Crystal & Symmetry & Case & measured & Method & Remark & Result \\
\hline
Sr15BiGe16O48 & I4mm & - & - & r2SCAN meta-GGA & - & theoretical electronic band gap 0.0 eV \\
cesium gadolinium silver telluride (CsGd₂Ag₃Te₅) & Cmcm, No. 63 & - & - & r2SCAN meta-GGA & - & modulus of rigidity 18 GPa; Young modulus 47 GPa \\
chalcopyrite As₂BeGe & - & - & - & derived from a search for surface states (r²SCAN) & may differ on a face or cut of like energy & fraction of the bulk semilocal band gap retained at the surface 49 % \\
Mg3WO6 & R-3 & - & - & r2SCAN meta-GGA & - & theoretical electronic band gap 3.8 eV \\
LiY₃Al₂ intermetallic & P-3m1, No. 164 & - & - & r2SCAN meta-GGA & - & V/N 24 Å³ per atom \\
Cl₆Cs₂Ge & Fm-3m, No. 225 & - & volume 29.56 Å³/atom (diffraction) & r²SCAN+rVV10 & - & V/N 29 Å³ per atom \\
hafnium zirconium oxide (Hf₂Zr₂O) & P4/mmm, No. 123 & - & - & r²SCAN+rVV10 & - & density 10.08 g cm⁻³; ΔE vs. competing phases 54 meV atom⁻¹; cohesive energy per atom 6.83 eV per atom; DOS at E_F 0.66 per eV per atom \\
Er₃Ag₄Sn₄ intermetallic & Immm, No. 71 & - & - & r2SCAN meta-GGA & - & density 9.34 g cm⁻³; ΔE vs. competing phases 26 meV atom⁻¹; DOS at E_F 0.21 per eV per atom \\
ordered Cd₀.₅Zn₀.₅Te & I-42d, No. 122 & - & - & an optimally tuned hybrid (PBE-based) & - & optimally tuned short-range exact-exchange fraction 34.2 %; spatial spread of the Wannier orbital on which the hybrid functional is tuned 3.61 Å² \\
LaAg(CO3)2 & C2/c & - & - & an estimate of Ce³⁺'s light (PBEsol ΔSCF and a learned potential's force constants, scaled to measurement) & - & estimated E_em (Ce³⁺, 5d→4f) 3.51 eV \\
B₄BaSe₇(110) surface & Pmn2₁, No. 31 & - & - & r2SCAN meta-GGA & - & surface energy γ 0.4 J/m2 \\
BiSc3Te2 & Cmcm & (010) surface & - & r²SCAN+rVV10 & - & work function Φ 4.0 eV \\
PbSb2O6-type CaSb2O6 & P-31m & - & band gap 3.6 eV (layered structure) & r²SCAN+rVV10 & - & theoretical electronic band gap 3.7 eV \\
molybdenum nitride (Mo₄N₃) & P6₃/mmc, No. 194 & (10-10) surface & - & r2SCAN meta-GGA & - & work function Φ 4.9 eV \\
Ba4Hf3O10 & I4/mmm & - & - & HSE06 hybrid DFT & - & theoretical minimum direct band gap 5.31 eV; theoretical band gap in the presence of spin-orbit coupling 5.16 eV \\
ordered AgIn₀.₁₂₅Ga₀.₈₇₅O₂ & C2/m, No. 12 & - & - & r²SCANh & - & theoretical band gap in the presence of spin-orbit coupling 1.78 eV; density 7.32 g cm⁻³; ΔE vs. competing phases 10 meV atom⁻¹ \\
Gd2Pd2In & P4/mbm & - & - & r2SCAN meta-GGA & - & modulus of rigidity 34 GPa; Young modulus 91 GPa \\
Ba₄GaO₈Sb & Cmmm, No. 65 & - & - & HSE06 hybrid DFT & - & theoretical minimum direct band gap 4.34 eV; theoretical band gap in the presence of spin-orbit coupling 4.34 eV \\
Mg₂In intermetallic & P-62m, No. 189 & (11-21) surface & - & RPBE & - & DFT-RPBE adsorption energy E_ads of H -0.10 eV \\
GaO₃Si(10-11) surface & P-31m, No. 162 & - & - & the study of adsorption in HSE06+D4 (starting from r²SCAN's structures) & - & E_ads of H₂O (HSE06+D4) -1.37 eV; E_ads of NH₃ (HSE06+D4) -1.67 eV; E_ads(H₂O) − E_ads(NH₃) (HSE06+D4) 0.30 eV \\
Ho₂Rh₃In intermetallic & R-3m, No. 166 & - & - & r²SCAN, from the Fermi surface & - & ⟨ħω_p⟩ 3.86 eV \\
gadolinium lutetium iridium oxide (Gd₈Lu₇IrO₂₄) & P-1, No. 2 & - & - & HSE06 hybrid DFT & - & V/N 14 Å³ per atom \\
GaMo4Se4S4 & F-43m & - & - & r2SCAN meta-GGA & - & density 5.76 g cm⁻³; ΔE vs. competing phases -23 meV atom⁻¹; cohesive energy per atom 4.47 eV per atom \\
Ni₄₇Cu₁₆In intermetallic & I4/mmm, No. 139 & - & - & r2SCAN meta-GGA & - & density 9.32 g cm⁻³; ΔE vs. competing phases 64 meV atom⁻¹; cohesive energy per atom 4.37 eV per atom; DOS at E_F 0.78 per eV per atom \\